Calculated properties

compound	symmetry	observed	method	remark	result
TiNi6Zn	Cmmm	-	r2SCAN	-	largest atomic magnetic moment 0.50 μB; saturation magnetization 0.21 T; magnitude of the spin polarisation P at the Fermi energy 61 %; energy of the lowest non-ferromagnetic order relative to the ferromagnetic state 5 meV per magnetic atom
orthorhombic HfWO$_{4}$	Cmmm	-	r2SCAN	the magnetic order is undecided	largest atomic magnetic moment 0.94 μB; saturation magnetization 0.32 T; magnitude of the spin polarisation P at the Fermi energy 100 %; energy of the lowest non-ferromagnetic order relative to the ferromagnetic state -2 meV per magnetic atom
CoTi7(CO3)16	P-1	-	HSEsol	the magnetic order is undecided	largest atomic magnetic moment 3.21 μB; saturation magnetization 0.07 T
FeCo3Al2	P-3m1	-	r2SCAN	-	largest atomic magnetic moment 2.90 μB; saturation magnetization 0.88 T; magnitude of the spin polarisation P at the Fermi energy 29 %; energy of the lowest non-ferromagnetic order relative to the ferromagnetic state 59 meV per magnetic atom
monoclinic Gd$_{3}$BiTa$_{12}$O$_{36}$	Cm	-	r2SCAN	the magnetic order is undecided	largest atomic magnetic moment 6.89 μB; saturation magnetization 0.12 T; energy of the lowest non-ferromagnetic order relative to the ferromagnetic state 0.0 meV per magnetic atom
rhombohedral NiHfF$_{6}$	R-3	-	r2SCAN+U	-	largest atomic magnetic moment 1.77 μB; saturation magnetization 0.00 T; energy of the lowest non-ferromagnetic order relative to the ferromagnetic state -1 meV per magnetic atom
monoclinic Mn$_{9}$Co$_{8}$CdAl$_{18}$	C2/m	-	r2SCAN	-	largest atomic magnetic moment 3.10 μB; saturation magnetization 0.56 T; magnitude of the spin polarisation P at the Fermi energy 17 %; energy of the lowest non-ferromagnetic order relative to the ferromagnetic state 29 meV per magnetic atom
triclinic Co$_{3}$Ni$_{9}$P$_{4}$	P1	-	r2SCAN	-	largest atomic magnetic moment 1.74 μB; saturation magnetization 0.00 T; magnitude of the spin polarisation P at the Fermi energy 0.00 %; energy of the lowest non-ferromagnetic order relative to the ferromagnetic state -6 meV per magnetic atom
monoclinic Gd$_{7}$YMo$_{12}$O$_{48}$	Cm	-	r2SCAN	the magnetic order is undecided	largest atomic magnetic moment 6.86 μB; saturation magnetization 0.07 T; energy of the lowest non-ferromagnetic order relative to the ferromagnetic state 0.0 meV per magnetic atom
monoclinic MnZr$_{2}$N$_{3}$	C2/m	-	r2SCAN	-	largest atomic magnetic moment 4.05 μB; saturation magnetization 0.00 T; magnitude of the spin polarisation P at the Fermi energy 0.00 %; energy of the lowest non-ferromagnetic order relative to the ferromagnetic state -18 meV per magnetic atom
BiIn2Te4	I4/m	-	r2SCAN+rVV10	-	largest atomic magnetic moment 0.43 μB; saturation magnetization 0.00 T; energy of the lowest non-ferromagnetic order relative to the ferromagnetic state -5 meV per magnetic atom
hexagonal MnPtGa	-	saturation moment per atom = 1.05 μB (Ni2In type, powder, magnetometry)	r2SCAN	-	largest atomic magnetic moment 4.04 μB; saturation magnetization 1.05 T; magnitude of the spin polarisation P at the Fermi energy 2 %; energy of the lowest non-ferromagnetic order relative to the ferromagnetic state 8 meV per magnetic atom
orthorhombic ordered CoSeI$_{0.5}$Cl$_{0.5}$	Pmm2	-	r2SCAN+rVV10	the magnetic order is undecided	largest atomic magnetic moment 0.28 μB; saturation magnetization 0.00 T; magnitude of the spin polarisation P at the Fermi energy 0.00 %; energy of the lowest non-ferromagnetic order relative to the ferromagnetic state -2 meV per magnetic atom
triclinic NiV$_{11}$O$_{18}$	P1	-	r2SCAN	the magnetic order is undecided	largest atomic magnetic moment 1.51 μB; saturation magnetization 0.74 T; magnitude of the spin polarisation P at the Fermi energy 100 %; energy of the lowest non-ferromagnetic order relative to the ferromagnetic state -18 meV per magnetic atom
rhombohedral Zr$_{2}$Zn$_{3}$Al	R-3m	-	PBEsol	the magnetic order is undecided	largest atomic magnetic moment 0.18 μB; saturation magnetization 0.07 T; magnitude of the spin polarisation P at the Fermi energy 27 %; energy of the lowest non-ferromagnetic order relative to the ferromagnetic state 4 meV per magnetic atom
cubic Mn$_{2}$CoAl	F-43m	saturation moment per atom = 0.487 μB (inverse Heusler, arc-melted)	r2SCAN	-	largest atomic magnetic moment 3.37 μB; saturation magnetization 0.46 T; magnitude of the spin polarisation P at the Fermi energy 71 %; energy of the lowest non-ferromagnetic order relative to the ferromagnetic state -109 meV per magnetic atom